DFT results

At the SevenNet-l3i5 (machine-learned potential) level, Si substituting for Ga in CuPt-ordered GaAlAs2 (space group R3m) (1 in 7) shows a substitution energy of 0.8 eV. In experiments on Ti2N (P42/mnm), the volume is 12.37 Å³/atom (diffraction). According to PET-MAD-S 1.6 (machine-learned potential), ε-Ti2N (space group P42/mnm) has a cell volume per atom of 12 Å³/atom. According to rev-vdW-DF2, a neutral missing Se atom (v_Se) (next to 3 Mo) in MoNbSe4 (space group No. 187) (24-atom cell) has a DOS within ~0.4 eV of E_F of 0.520 states/eV per atom. In experiments on Se (hexagonal, P3121), the bulk modulus is 9.1 GPa (298 K). According to PET-OMat-S (machine-learned potential), Se (space group No. 221) has a bulk elastic modulus of 56 GPa. At the GGA-PBE level, Li2MnV3O8 (space group R3) shows a cell length a of 5.795 Å and a unit cell dimension c of 14.81 Å. According to GGA-PBE, the (11-20) facet of Zn3MgS3Se (space group No. 160) (9.9 Å film) has a computed energy band gap of 2.3 eV. According to r²SCAN, V3TiO8 (space group No. 71) (remark: doubtful: it includes the strain energy of another functional's geometry) has a formation enthalpy of -2.8 eV atom⁻¹. At the LDA level, MoVN2 (space group No. 187) shows a DOS within ~0.2 eV of E_F of 0.481 states/eV per atom and an average Fermi velocity of 4.174 10⁵ m/s. According to GGA-PBE, a S-for-N substitution (S_N) (site 1 of 3) in Nb4TaN5 (space group No. 187) (1 in 20) has a DOS within ~0.4 eV of E_F of 0.116 states/eV per atom. According to PBE+D3(BJ), the (10-10) facet of NiAs-type CuSn (space group No. 194) (7.1 Å film) has an electron work function of 4.2 eV. According to PBE+D3(BJ), a neutral missing As atom (v_As) (site 4 of 7) in Al3Ga4As7 (space group No. 8) (28-atom cell, from the pure elements) (remark: doubtful: it includes the strain energy of another functional's geometry) has a ΔE_f of 2.9 eV. At the GGA-PBEsol level, the (010) facet of Zn2Mg2STe3 (space group No. 8) (8.5 Å film) shows a specific surface energy of 0.3 J m-2. At the PW91 level, Y2ScAlN4 (space group P2/m) (remark: doubtful: it includes the strain energy of another functional's geometry) shows a formation enthalpy of -1.5 eV atom⁻¹. At the r²SCAN level, the (001) surface of Ta2VC3 (space group Immm) (9.2 Å film) (remark: doubtful: it includes the strain energy of another functional's geometry) shows a specific surface energy of 3.6 J m-2. At the GGA-PBE level, a neutral S-on-Te antisite (S_Te) in CaSrSTe (space group No. 160) (28-atom cell) shows an average outward displacement of the defect's nearest neighbors of -0.165 Å and a max. displacement of host atoms of 0.199 Å. In experiments on HfSe2 (P-3m1), the band gap is 1.13 eV. According to r2SCAN+rVV10, CdI2-type HfSe2 has a computed energy band gap of 0.8 eV.